compound; space group; case; expt.; method; remark; result
Mg2NiTa2O8; C2/c; (100) surface, ending in half a plane of Ni over O; -; r2SCAN+U; -; μ_loc (topmost Ni atoms) 1.58 Bohr magnetons
cubic BaZrO3; Pm-3m; (210) surface, ending in ZrO2 over BaO, from the bulk band edges; -; HSE06; -; electron affinity (EA) 1.3 eV
orthorhombic Ca₅Ga₂Sb₆(010) surface; Pbam; Sb termination above Sb and Ca, from the bulk band edges; -; HSE06; -; electron affinity (EA) 3.6 eV
two-layer pseudowollastonite (CaSiO₃); -; oxygen self-interstitial (Oᵢ); -; r2SCAN with HSE06 band edges; -; "zero-phonon line energy E_ZPL for capture of an electron by the defect with charge 0 3.52 eV; Franck-Condon shift d_FC for capture of an electron by a center of charge 0 4.14 eV"
CaF₂; -; lithium diffusing interstitially, fluorite-type, 1+ charge state; -; HSE06; this method missed its lab check; E_m (3D) 1.11 eV
tetragonal Ba₄Sn₃O₁₀(001) surface; I4/mmm; O termination above Ba; -; r2SCAN; -; specific surface energy 0.5 J/m²
RuIn3; P42/mnm; (111) surface, ending in In over 2 In; -; r2SCAN; -; electron work function 4.3 eV
rock-salt CaTe; Fm-3m; (100) surface, ending in CaTe over CaTe, from the bulk band edges; CaTe (Fm-3m): electron affinity = 3.53 eV (temperature dependence of conductivity and thermionic emission); HSE06; -; electron affinity (EA) 2.7 eV
Ca₂Ni₀.₅Co₀.₅WO₆; P2₁/c; substitutionally disordered alloy; -; HSE06; -; calculated band gap 3.6 eV
monoclinic CuCdAlTe₃; Cm; cadmium-on-copper antisite (CdCu); -; r2SCAN+rVV10 with HSE06 band edges; -; "(1+/0) CTL above the VBM 1.49 eV; (1+/0) CTL below the CBM 0.02 eV"
monoclinic Ba₂CaSnS₄(001) surface; P2/m; half a layer of BaSn termination above S, from the bulk band edges; -; HSE06; -; electron affinity (EA) 0.9 eV
MoSeS; P-3m1; Se on Mo's site, in the growth that favours it most; -; r2SCAN+rVV10 with HSE06 band edges; further charges may be stable; formation energy with the Fermi level at midgap 3.47 eV
orthorhombic BaSr₂Ga₄(013) surface; Immm; half a layer of Ba termination above Ga; -; r2SCAN; -; Ba surface-atom displacement along the outward normal, referenced to the slab center -0.07 Å
cubic LaIrSi; P2₁3; single titanium impurity atom; -; r2SCAN; it replaces Si; "enthalpy of solution at saturation 1.22 eV; ΔV 8.0 Å³ per solute atom; impurity moment μ_imp 0.3 Bohr magnetons"
monoclinic MgGeN₂; Cm; germanium-on-nitrogen antisite (GeN), site 2a at 0.2 0 0.09; -; r2SCAN with HSE06 band edges; further charges may be stable; "(2+/1+) CTL above the VBM 0.23 eV; (2+/1+) CTL below the CBM 2.53 eV; (1+/0) CTL above the VBM 0.87 eV; (1+/0) CTL below the CBM 1.89 eV; (0/1-) CTL above the VBM 2.01 eV; (0/1-) CTL below the CBM 0.74 eV"
monoclinic CsSbSe₂(100) surface; P2₁/c; CsSe termination above Se; -; r2SCAN+rVV10; -; specific surface energy 0.2 J/m²
orthorhombic Ca₃CrN₃(110) surface; Cmcm; Ca termination above N and Ca; -; r2SCAN; -; isotropic surface stress f (tensile positive) -0.2 N/m
chalcopyrite BeSnAs₂; -; beryllium-on-tin antisite (BeSn); -; r2SCAN with HSE06 band edges; further charges may be stable; "(0/1-) CTL above the VBM 0.03 eV; (0/1-) CTL below the CBM 1.31 eV; (1-/2-) CTL above the VBM 0.12 eV; (1-/2-) CTL below the CBM 1.21 eV"
tetragonal Mg₃Pd₄In(001) surface; I4/mmm; half a layer of MgIn termination above 2 Pd; -; r2SCAN; -; specific surface energy 1.5 J/m²
orthorhombic GeSe₂(100) surface; Ibam; Se termination above Ge, from the bulk band edges; -; r2SCAN+rVV10; -; electron affinity (EA) 4.8 eV
rhombohedral ordered MgTe₀.₂₅Se₀.₇₅(112̄0) surface; R3m; Mg₄TeSe₃ termination above Mg₄TeSe₃; -; r2SCAN+rVV10; -; specific surface energy 0.5 J/m²
monoclinic ZrO₂; P2₁/c; lanthanum-niobium pair (LaZr–NbZr); -; PBE0; the host may rearrange around La_Zr–Nb_Zr(+2); (2+/1+) CTL above the VBM 0.65 eV
ZnBr2; I41/acd; interstitial Zn, in the growth that favours it most; -; r2SCAN+rVV10 with HSE06 band edges; further charges may be stable; "formation energy in the +2 charge state with the Fermi level at the valence band maximum -2.81 eV; formation energy in the +1 charge state with the Fermi level at the valence band maximum -0.44 eV; formation energy in the 0 charge state with the Fermi level at the valence band maximum 2.16 eV"
zircon-type HfSiO₄; -; silicon-titanium pair (SiHf–TiHf); -; PBE0; Si_Hf–Ti_Hf(-4) may not be converged; (3-/4-) CTL above the VBM 7.01 eV